| Formula | Symmetry | Case | Method | Remark | Ionization potential (IP) [eV] | experiment |
|---|---|---|---|---|---|---|
| cubic carbon | Fd-3m | (110)-oriented surface, H-terminated 5.0 Å slab | DFT-PBE | - | 3.52 | - |
| α-HAlO$_{2}$ | - | (010)-oriented surface, t$_{film}$ = 5.7 Å | HSE06@PBE | - | 8.55 | - |
| 2H delafossite copper indium oxide | - | (11-20)-oriented surface, t$_{film}$ = 6.7 Å | r2SCAN+rVV10 | - | 4.66 | - |
| monoclinic ordered Hf$_{0.5}$Zr$_{0.5}$S$_{2}$ | P2$_{1}$/c | (010)-oriented surface, t$_{film}$ = 9.4 Å | DFT-PBEsol | - | 6.38 | - |
| tetragonal Tl$_{2}$CdSnTe$_{4}$ | I-42m | (100)-oriented surface, t$_{film}$ = 4.3 Å | PBE0@PBE | - | 5.91 | - |
| trigonal tellurium | P3$_{1}$21 | (0001)-oriented surface, t$_{film}$ = 6.0 Å | DFT (r2SCAN) | - | 5.45 | Te (P3121): ionisation energy = 4.9 eV (sum of gap and electron affinity) |
| orthorhombic ordered In$_{0.4}$Ga$_{0.4}$Al$_{0.2}$P | Imm2 | (010)-oriented surface, t$_{film}$ = 7.9 Å | DFT (LDA) | - | 5.45 | - |
| gallium monophosphide | - | (110)-oriented surface, t$_{film}$ = 11.7 Å | DFT-PBEsol | - | 5.33 | ionisation energy = 6.01 eV ((110) face) |
| chalcopyrite-type zinc germanium diphosphide | - | (110)-oriented surface, t$_{film}$ = 5.8 Å | DFT (LDA) | - | 5.61 | - |
| ThTe2I2 | C2/m | sheet, 1 layer | hybrid DFT (HSE06) | - | 6.00 | - |
| 1T-SnSSe | - | atomically thin sheet, 1 layer thick | DFT (LDA) | doubtful | 6.15 | - |
| o-hafnium(IV) oxide | Pca2$_{1}$ | (010)-oriented surface, t$_{film}$ = 15.0 Å | DFT (r2SCAN) | - | 7.38 | - |
| W$_{3}$SeS$_{5}$ | - | atomically thin sheet | DFT-PBEsol | doubtful | 5.76 | - |
| 1T-platinum(IV) selenide | - | atomically thin sheet, 1 layer thick | LDA+SOC | - | 5.69 | - |
| BiSbSeTe$_{2}$ | - | neutral missing tellurium atom (next to 2 Bi and 1 Sb) in a sheet, 20-atom host supercell | DFT-PBE | doubtful | 4.76 | - |
| monoclinic ordered Na$_{0.5}$Li$_{0.5}$YSe$_{2}$ | C2/m | (010)-oriented surface, t$_{film}$ = 10.1 Å | vdW-DF2 | - | 4.63 | - |